Calculated properties

Crystal & Symmetry & System & Method & Remark & Result & measured \\
\hline
MoRbO$_3$Cl & P2$_1$/m, no. 11 & - & MACE-MPA-0 (machine-learned potential) & - & G$_{Hill}$ 7.41 GPa; VRH Young's modulus 20.01 GPa; Hill-averaged Poisson ratio 0.350; speed of sound (longitudinal, polycrystalline) 3.256 km s⁻¹; speed of sound (shear waves, polycrystal) 1.562 km s⁻¹; Θ$_D$ (elastic) 180.9 K & - \\
NpSi$_2$ & C2/c, no. 15 & - & PBEsol & - & minimum first-shell coordination distance d$_{min}$ of Np 2.963 Å; maximum first-shell bond length around neptunium 3.055 Å & - \\
VHf$_4$SSe$_9$ & P3m1, no. 156 & - & r²SCAN+D3(BJ)-ATM & - & V/N 24 Å³ per atom & - \\
Al$_4$NiCo$_5$Ti$_2$ & I4/mmm, no. 139 & uniaxially strained by +1.5% along [001] & HISS & - & theoretical band gap 0.0 eV & - \\
Cs$_2$SiF$_6$ & Fm$\bar{3}$m, no. 225 & biaxially strained by -2% in the (111) plane & evGW0@PBEsol & - & theoretical band gap 11.5 eV & - \\
Mo$_2$W$_2$SSe$_7$ & P3m1, no. 156 & - & r²SCAN+rVV10 & - & theoretical minimum direct band gap 0.795 eV & - \\
In3Al2P2Sb3 & R3m & +2.4% uniaxial strain along [1-100], other dimensions held & r2SCAN & - & mean distance to the closest neighbouring atom 2.601 Å; minimum first-shell coordination distance d$_{min}$ of Al 2.368 Å; maximum first-shell bond length around aluminum 2.704 Å & - \\
ZnIr$_3$Mn$_2$ & P4/mmm, no. 123 & - & MACE-MPA-0 (machine-learned potential) & not the ground state & V/N 14 Å³ per atom & - \\
AcCd2BiO6 & R3 & R3 order with 62% unlike pairs & B1WC & - & theoretical band gap 1.9 eV & - \\
RuNi2Cu2 & Imm2 & - & r2SCAN & - & enthalpy of formation 0.2 eV/atom & - \\
C7H5Br2NO2 & P-1 & at 1 GPa & r²SCAN+D3(BJ)-ATM & - & hole conductivity effective mass (directional harmonic mean) 2.488 m₀ & - \\
C$_{18}$H$_{10}$F$_6$ & P$\bar{1}$, no. 2 & external pressure of 6 GPa & LDA & - & V/N 8 Å³ per atom & C18H10F6 (P-1) at ambient pressure: volume 10.45 Å³/atom (183 K, diffraction) \\
Ti2TaAlIr4Co8 & Fmm2 & - & PBEsol & - & mean density of states in a window of roughly ±0.4 eV centred on E$_F$ 1.143 states/eV per atom; spin polarisation near the Fermi level -14.62 %; largest on-site spin moment 0.596 μB & - \\
La2SiO2 & I4/mmm & - & PBEsol & - & bulk modulus B$_0$ 59 GPa & - \\
Sn$_8$Co & P$\bar{6}$2m, no. 189 & - & r²SCAN+rVV10 & - & V/N 25 Å³ per atom & - \\
Cd$_2$Cu$_2$Ba$_2$Te$_5$ & P1, no. 1 & external pressure of 1.5 GPa & HSE06 & - & unit-cell edge length a 7.744 Å; unit-cell edge length b 9.150 Å; unit-cell edge length c 10.90 Å; density 6.204 g/cm³; mean distance to the closest neighbouring atom 2.794 Å; minimum first-shell coordination distance d$_{min}$ of Cd 2.757 Å & - \\